K3Sb (P63/mmc), at 4.5 GPa
functional: PET-OMAD-S (machine-learned potential)
volume: 33.1 Å³/atom
lab value: K3Sb (P63/mmc) at ambient pressure: volume = 42.02 Å³/atom (diffraction)